First-principles data

braggite PdPt3S4, phosphorus substituting for sulfur (PS), 1 in 16
functional: vdW-DF2
calculated widest band gap in the vicinity of the Fermi level: 0.391 eV
calculated gap between the highest occupied and lowest unoccupied levels: 0.000 eV

vacancy-ordered double perovskite rubidium hexachloroplatinate (space group Fm-3m), cesium substituting for rubidium (CsRb), 1 in 8
functional: hybrid DFT (HSE06)
calculated widest band gap in the vicinity of the Fermi level: 3.286 eV
calculated gap between the highest occupied and lowest unoccupied levels: 3.286 eV

In7GaSe6S2 (space group P1)
functional: HSE06+D3(BJ)
calculated widest band gap in the vicinity of the Fermi level: 1.296 eV
calculated gap between the highest occupied and lowest unoccupied levels: 1.296 eV

triclinic Ta4Pt5Ge5 (space group P1), tin substituting for germanium (SnGe) (9-fold site), 1 in 10
functional: SCAN0
calculated widest band gap in the vicinity of the Fermi level: 2.439 eV
calculated gap between the highest occupied and lowest unoccupied levels: 2.439 eV

AuPS2, isolated sheet
functional: hybrid DFT (HSE06)
calculated widest band gap in the vicinity of the Fermi level: 1.737 eV
calculated gap between the highest occupied and lowest unoccupied levels: 1.737 eV

AgHg2GaSe4 (space group I-42m), Tl substituting for Hg, 1 in 8
functional: hybrid DFT (HSE06)
calculated widest band gap in the vicinity of the Fermi level: 0.262 eV
calculated gap between the highest occupied and lowest unoccupied levels: 0.000 eV

monoclinic Pb3Zr2TiO9 (space group Cm), bismuth substituting for lead (BiPb) (7-fold site), 1 in 9
functional: RS-DDH
calculated widest band gap in the vicinity of the Fermi level: 2.934 eV
net μ_spin per cell: 1 μ_B
highest spin magnetic moment among all atomic sites: 0.699 μ_B

monoclinic Cd3Zn3S2Se4 (space group Pm)
functional: r2SCAN+rVV10
calculated widest band gap in the vicinity of the Fermi level: 1.225 eV
calculated gap between the highest occupied and lowest unoccupied levels: 1.225 eV

Ba5Ta4O15 (space group P-3m1)
functional: mTASK
calculated widest band gap in the vicinity of the Fermi level: 4.413 eV
calculated gap between the highest occupied and lowest unoccupied levels: 4.413 eV
experimental value: band gap = 3.9 eV (layered perovskite type, powder)

trigonal Ga6TeSe5 (space group P3m1)
functional: HSE06+D3(BJ)
calculated widest band gap in the vicinity of the Fermi level: 1.502 eV
calculated gap between the highest occupied and lowest unoccupied levels: 1.502 eV

orthorhombic Al5Sb3Se3 (space group Pmm2)
functional: DFT (LDA)
calculated widest band gap in the vicinity of the Fermi level: 0.688 eV
calculated gap between the highest occupied and lowest unoccupied levels: 0.688 eV

24R-silicon carbide
functional: hybrid DFT (HSE06)
calculated widest band gap in the vicinity of the Fermi level: 2.643 eV
calculated gap between the highest occupied and lowest unoccupied levels: 2.643 eV
experimental value: band gap = 2.73 eV (24-layer polytype, the lowest indirect exciton gap, at an unstated temperature)